[WC] monoclinic TiCoNi₂Al₄ (Pm, No. 6), on the lattice of TiCoNi2Si4: density of states within about 0.2 eV of the Fermi level = 0.575 states/eV per atom
[EAM (force field)] orthorhombic FePtNi₂ (Pmm2, No. 25), -3% biaxial strain in the (001) plane: volume = 11.5 Å³/atom
[rVV10] HfMoN2F2 (P-4m2), on the lattice of HfZrN2F2: largest spin moment on one atom = 1.798 μB
[DFT-PBE] AlBr₃, nanosheet, on the lattice of IrBr3: electron affinity = 2.91 eV
[DFT-PBEsol] monoclinic Cr₆C₅ (C2/m, No. 12): volume = 9.0 Å³/atom
[DFT-r2SCAN] Al2Zr2O7 (C2/m), at 12 GPa: volume = 11.4 Å³/atom
[MACE-MPA-0 (machine-learned potential)] WIn2B2 (Imm2): formation energy = 0.51 eV/atom
[PET-OMat-S (machine-learned potential)] tetragonal CdZnF₄ (I4₁/a, No. 88): shear modulus (Hill average) = 14.28 GPa, Young's modulus (Hill average) = 40.25 GPa, elastic constant C11 = 123.3 GPa, elastic constant C12 = 65.81 GPa, elastic constant C13 = 48.65 GPa, elastic constant C33 = 99.46 GPa
[MACE-MPA-0 (machine-learned potential)] Cs6CoZnCl10 (I-42m), at 4.5 GPa: volume = 29.3 Å³/atom
[DFT-PBE] ReMoS₄, nanosheet: hole mass (harmonic mean over directions) = 1.089 m_e
[DFT-HSE06] cubic NaNbO₃: calculated smallest direct gap = 3.887 eV [experiment: NaNbO3 (Pbcm): smallest direct gap = 4.45 eV (295 K, spectroscopic ellipsometry)]
[HSE06@PBE] perovskite LaLuO₃: calculated band gap = 7.53 eV [experiment: optical gap = 5.6 eV (at an unstated temperature, on a single crystal)]